Simulation summary

Crystal, Space group, System, Method, Result, measured
tetragonal BiU2N2, "I4/mmm, #139", +0.8% biaxial strain in the (001) plane, r2SCAN, net magnetic moment 0.63 μB per atom, -
triclinic CdZnCu4Si2S4Se4, "P1, #1", -, r2SCAN, lattice constant a 6.574 Å; lattice constant b 6.631 Å; lattice constant c 7.752 Å; density 4.823 g/cm³; mean distance to the nearest neighbour 2.259 Å; shortest distance from S to its first shell of neighbours 2.138 Å, -
orthorhombic Zn6RuIrLa8, "Cmmm, #65", at 3 GPa, r2SCAN, density of states within about 0.4 eV of the Fermi level 0.693 states/eV per atom, -
cubic BaB6, "Pm-3m, #221", -, r2SCAN, volume 11.1 Å³ per atom, volume = 11.11 Å³/atom (diffraction)